DFT results

Q: What does GGA-PBEsol give for rock-salt GaTe (Fm-3m) (+2.25% shear strain between [001] and [110]) (remark: without LO-TO splitting)?
A: The top zone-centre optical mode is 92 1/cm.
Experiment gives unstrained GaTe (monoclinic, C2/m) a highest zone-centre phonon of 283.8 cm⁻¹ (angle-resolved polarized Raman).

Task: estimate the GGA-PBEsol result for ordered Sr0.5Ca0.5O2 (C2) (ε_biax = +1.5% in the (001) plane) (remark: without LO-TO splitting).
Answer: top zone-centre optical mode 874 1/cm

Task: estimate the PET-MAD-S 1.6 (machine-learned potential) result for MgCd2AsClI2 (Pm) (constrained to the MgZn2AsClI2 lattice) (remark: without LO-TO splitting).
Answer: top zone-centre optical mode 345 1/cm

Q: What does GGA-PBEsol give for Rh3In (Pm-3m) (constrained to the Pt3In lattice) (remark: without LO-TO splitting)?
A: The top zone-centre optical mode is 186 1/cm.

Task: estimate the HSE06 result for KCuC2 (P4/mmm) (remark: without LO-TO splitting).
Answer: top zone-centre optical mode 2037 1/cm
In the lab, KCuC2 (P42/mmc) shows a highest zone-centre phonon of 1959 cm⁻¹ (powder, Raman).

Task: estimate the r²SCAN result for K3Au3H4F2 (Cm) (remark: without LO-TO splitting).
Answer: top zone-centre optical mode 2312 1/cm

Task: estimate the HSE06 result for NaO2F2 (C2/m) (remark: without LO-TO splitting).
Answer: top zone-centre optical mode 1823 1/cm

Q: What does r²SCAN give for MgZn2Se3 (P3m1) (remark: without LO-TO splitting)?
A: The top zone-centre optical mode is 313 1/cm.